DFT results

scandium monochloride (ScCl) (space group R-3m) by r²SCAN → volume per atom 24 Å^3/atom
gadolinium chromium oxide Gd2CrO6 (space group I-42m) by r²SCAN → formation energy -2.9 eV per atom
VSbO3 (space group R-3) by r²SCAN → formation energy -2.0 eV per atom
W3Ni3Si2P (space group P-62m) by r²SCAN → calculated band gap 0.0 eV
t-zirconium dioxide by diffusion Monte Carlo on cohesion (with LDA's fixed nodes) → DMC atomization energy per atom 7.74 eV per atom [measured: ZrO2 (phase not stated): cohesive energy = 7.573 eV per atom (heats of formation)]
CaHg2Tl (space group Fm-3m) by r²SCAN → mass density 10.44 g/cm³, E_hull (compound itself excluded from the hull) 26 meV/atom, N(EF) 0.49 per eV per atom
MgPd2Sb (space group Fm-3m) by PBE → mass density 8.48 g/cm³, E_hull (compound itself excluded from the hull) -20 meV/atom, cohesion energy 3.50 eV per atom, N(EF) 0.34 per eV per atom
manganese tellurite (MnTeO3) (space group Pnma) by a study of an altermagnet's splitting in HSE06 (with r²SCAN+U's k-mesh correction) → HSE06-calculated average altermagnetic (AM) splitting of opposite-spin bands 0.025 eV
lutetium gold oxide LuAuO2 (space group P63/mmc) by DD-r²SCANH with spin-orbit coupling → calculated band gap 3.8 eV
calcium lanthanum sulfide (CaLa2S4) (space group I-42d) by r²SCAN → net magnetic moment μ 0.0 μB/atom
Li-Gd-Zn-Al compound LiGd6ZnAl2 (space group Cmm2) by PBE → formation energy -0.2 eV per atom
tetrafluorosilane (SiF4) (space group P42/nmc) by r²SCAN+rVV10 → volume per atom 13 Å^3/atom [measured: SiF4 (I-43m): volume = 15.83 Å³/atom (diffraction)]
K2ZnF4 (space group I-42m) by r²SCAN+U → volume per atom 24 Å^3/atom [measured: K2ZnF4 (I4/mmm): volume = 15.42 Å³/atom (diffraction)]
cesium beryllium oxide Cs2Be2O3 (space group P6/mmm) by r²SCAN → volume per atom 21 Å^3/atom
NaErCl4 (space group P2/c) by PBE → B0 18 GPa
barium cadmium antimonide Ba2CdSb2 (space group Cmc21) by HSE06 → calculated smallest direct gap 1.03 eV, mass density 5.46 g/cm³
strontium cobalt molybdenum oxide Sr2CoMoO6 (space group P21/c) by r²SCAN+U → volume per atom 12 Å^3/atom
Li-Tm compound Li3Tm (space group Fm-3m) by PBE → formation energy 0.2 eV per atom
TCCA (C3O3N3Cl3) (space group Cmcm) by r²SCAN+D4 → mass density 2.00 g/cm³, E_hull (compound itself excluded from the hull) 313 meV/atom
rubidium cadmium indium fluoride RbCdInF6 (space group Ima2) by r²SCAN → net magnetic moment μ 0.0 μB/atom
barium chloride fluoride (BaClF) (space group F-43m) by r²SCAN0 → volume per atom 27 Å^3/atom [measured: BaClF (P4/nmm): volume = 23.56 Å³/atom (diffraction)]
FeAl2BO6 (space group Pmn21) by r²SCAN+U → B0 191 GPa
magnesium iron ruthenium oxide Mg2FeRuO6 (space group R3) by r²SCAN+U → maximum magnetic moment on an individual atom 3.92 μB, magnetisation μ0M 0.22 T, energy of the lowest non-ferromagnetic order relative to the ferromagnetic state -25 meV per magnetic atom
cesium silver chloride CsAgCl2 (space group P4/mbm) by a fit to the RPA's screening (on r²SCAN's bands) → range-separation parameter of the model dielectric function 1.24 Å⁻¹
LiAgCrO4 (space group Cmcm) by HSE06 → calculated band gap 2.5 eV
ZrOTe (space group R-3m) by r²SCAN+rVV10 → net magnetic moment μ 0.0 μB/atom
CsCl-type RhGa(100) surface by r²SCAN → electron work function 4.4 eV
tungsten manganese iron boride W4MnFeB4 (space group P4/mbm) by r²SCAN → formation energy -0.4 eV per atom
rubidium tungsten molybdenum sulfide RbWMo2S3 (space group Pm) by r²SCAN+rVV10 → formation energy -0.9 eV per atom
calcium zinc fluoride CaZnF4 (space group I41/a) by G0W0 with the Bethe-Salpeter equation (from r²SCAN) → calculated optical band gap (G0W0-BSE) 8.08 eV, lowest G₀W₀-BSE excitation energy at Q = 0 8.08 eV, calculated exciton binding energy included in the optical gap 1.73 eV
lithium strontium orthosilicate (Li2SrSiO4) (space group P3121) by the RPA on formation and cohesion (on PBEsol's orbitals) → RPA formation energy -2.91 eV per atom, RPA cohesive energy 5.20 eV per atom
SrRh2B2 (space group Fddd) by PBE → shear modulus G 58.3 GPa, Young's modulus E 154 GPa